DFT results

Calculations on CaFeSn2 [Cmcm] with PET-OMat-S (machine-learned potential) yield a heat of formation of -0.2 eV/atom.
With LDA, we obtain for ZnPbSSe [R3m] a volume of 21 Å^3/atom.
Calculations on Cu3Au-type Ni3In (+5.4% shear strain between [110] and [001]) with r2SCAN yield a magnetic moment per atom of 0.2 μ_B/atom.
Calculations on C18H12N2O2 [P-1] with PBEsol+D3(BJ) yield a theoretical VBM–CBM gap of 1.1 eV. Measurements on C18H12N2O2 (P-1) find an optical gap of 2.1 eV (film, UV-Vis absorption onset).
Calculations on PtNb2Se6 [C2/m] (at 3 GPa) with r2SCAN+D3(BJ) yield a volume of 21 Å^3/atom.
With PBEsol, we obtain for LiCa2AgCl6 [R3] (at 0.5 GPa) a median photon energy hν for optical transitions of 8.747 eV.
Calculations on PtFe5 [C2/m] (spins ferromagnetic) with PBEsol yield a volume of 12 Å^3/atom.
With MACE-MPA-0 (machine-learned potential), we obtain for Mg7CuO8 [R-3m] a volume of 10 Å^3/atom.